DFT-r2SCAN run on Ba2MgIrO6 (Fm-3m) finished: site magnetic moment (max.) = 1.10 μB, magnetization = 0.00 T
r2SCAN+rVV10 run on Ca2CrOsO6 (R-3) finished: site magnetic moment (max.) = 2.20 μB, magnetization = 0.00 T, energetic preference for ferromagnetism over the lowest-lying alternative ordering = -219 meV per magnetic atom
DFT-r2SCAN run on KFeSe2 (C2/c) finished: site magnetic moment (max.) = 3.33 μB, magnetization = 0.00 T, energetic preference for ferromagnetism over the lowest-lying alternative ordering = -511 meV per magnetic atom; vs experiment: ordered moment = 3 μB (for Fe, give or take 0.2)
DFT-HSE06 run on Mg4Mn2TiO8 (I4/mmm) finished: site magnetic moment (max.) = 4.17 μB, magnetization = 0.00 T, energetic preference for ferromagnetism over the lowest-lying alternative ordering = -69 meV per magnetic atom
DFT-r2SCAN run on Co3Ge (Pm-3m) finished: site magnetic moment (max.) = 1.68 μB, Fermi-level spin polarization magnitude = 48 %
r2SCAN+U run on Al5CrO8(OH)2 (P1) finished: site magnetic moment (max.) = 2.44 μB, magnetization = 0.00 T, energetic preference for ferromagnetism over the lowest-lying alternative ordering = -1 meV per magnetic atom
DFT-r2SCAN run on ThMnCuGe2 (I-4m2) finished: site magnetic moment (max.) = 3.49 μB, Fermi-level spin polarization magnitude = 32 %
r2SCAN+rVV10 run on CuMnF4 (C2/m) finished: site magnetic moment (max.) = 4.06 μB, magnetization = 0.65 T, energetic preference for ferromagnetism over the lowest-lying alternative ordering = 17 meV per magnetic atom
DFT-r2SCAN run on Na4Mn3CdAs4 (P-42m) (remark: the magnetic order is undecided) finished: site magnetic moment (max.) = 4.14 μB, magnetization = 0.00 T, energetic preference for ferromagnetism over the lowest-lying alternative ordering = -335 meV per magnetic atom
r2SCAN+U run on LiVMoCl6 (R3) finished: site magnetic moment (max.) = 2.51 μB, magnetization = 0.36 T, energetic preference for ferromagnetism over the lowest-lying alternative ordering = 2 meV per magnetic atom
DFT-r2SCAN run on Ra2AgO3 (P-1) (remark: the magnetic order is undecided) finished: site magnetic moment (max.) = 0.36 μB, magnetization = 0.00 T, energetic preference for ferromagnetism over the lowest-lying alternative ordering = 0.0 meV per magnetic atom
DFT-PBEsol run on Ti6GeTe2 (P-62m) (remark: the magnetic order is undecided) finished: site magnetic moment (max.) = 0.20 μB, magnetization = 0.09 T, Fermi-level spin polarization magnitude = 29 %, energetic preference for ferromagnetism over the lowest-lying alternative ordering = 2 meV per magnetic atom
r2SCAN+rVV10 run on UAsSe (P4/nmm) (remark: the magnetic order is undecided) finished: site magnetic moment (max.) = 2.39 μB, magnetization = 0.45 T, Fermi-level spin polarization magnitude = 74 %, energetic preference for ferromagnetism over the lowest-lying alternative ordering = 1 meV per magnetic atom; vs experiment: ordered moment = 1.5 μB (ZrSiS type, for U), saturation moment per atom = 0.43 μB (4.2 K, spontaneous moment from easy-axis magnetisation)
DFT-r2SCAN run on Y3PdGe2 (Pnma) finished: site magnetic moment (max.) = 0.09 μB, magnetization = 0.06 T, Fermi-level spin polarization magnitude = 11 %, energetic preference for ferromagnetism over the lowest-lying alternative ordering = 21 meV per magnetic atom
r2SCAN+rVV10 run on ε-iron monosilicide (P2_13) finished: site magnetic moment (max.) = 1.19 μB, magnetization = 0.56 T, Fermi-level spin polarization magnitude = 83 %, energetic preference for ferromagnetism over the lowest-lying alternative ordering = 1 meV per magnetic atom; vs experiment: FeSi (phase not stated): saturation moment per atom = 0.1 μB (5 K, disordered alloy, per Fe atom, magnetisation measurements)
r2SCAN+U run on Mg2NiO2(BO3) (Pbam) finished: site magnetic moment (max.) = 1.04 μB, magnetization = 0.00 T, energetic preference for ferromagnetism over the lowest-lying alternative ordering = -8 meV per magnetic atom
DFT-r2SCAN run on GdOs3BeB (P6_3/mmc) finished: site magnetic moment (max.) = 7.12 μB, magnetization = 0.92 T, Fermi-level spin polarization magnitude = 1 %, energetic preference for ferromagnetism over the lowest-lying alternative ordering = 31 meV per magnetic atom
DFT-HSE06 run on barium nickel tetrafluoride (Cmc2_1) finished: site magnetic moment (max.) = 1.74 μB, magnetization = 0.00 T, energetic preference for ferromagnetism over the lowest-lying alternative ordering = -27 meV per magnetic atom; vs experiment: ordered moment = 1.96 μB (for Ni, 4.2 K, powder neutron diffraction)
DFT-PBE run on tetragonal iron hemiboride finished: site magnetic moment (max.) = 1.87 μB, magnetization = 1.58 T, Fermi-level spin polarization magnitude = 22 %, energetic preference for ferromagnetism over the lowest-lying alternative ordering = 101 meV per magnetic atom; vs experiment: ordered moment = 1.9 μB (tetragonal CuAl2-type, for Fe), saturation magnetisation = 1.596 T (tetragonal, 293 K)
r2SCAN+U run on NaCaCrO3 (Fddd) (remark: the magnetic order is undecided) finished: site magnetic moment (max.) = 2.51 μB, magnetization = 0.53 T
DFT-r2SCAN run on MnRh2Zn (Fm-3m) finished: site magnetic moment (max.) = 3.74 μB, magnetization = 0.00 T, Fermi-level spin polarization magnitude = 0.0 %, energetic preference for ferromagnetism over the lowest-lying alternative ordering = -158 meV per magnetic atom
DFT-r2SCAN run on YFe4B4 (P4_2/n) finished: site magnetic moment (max.) = 1.73 μB, magnetization = 0.00 T, Fermi-level spin polarization magnitude = 0.0 %, energetic preference for ferromagnetism over the lowest-lying alternative ordering = -90 meV per magnetic atom
r2SCAN+U run on FrFeMo2O8 (C2/m) finished: site magnetic moment (max.) = 4.04 μB, magnetization = 0.00 T, energetic preference for ferromagnetism over the lowest-lying alternative ordering = -3 meV per magnetic atom
DFT-PBE run on EuRhSi (P4/nmm) finished: site magnetic moment (max.) = 6.75 μB, magnetization = 0.00 T, Fermi-level spin polarization magnitude = 0.0 %, energetic preference for ferromagnetism over the lowest-lying alternative ordering = -3 meV per magnetic atom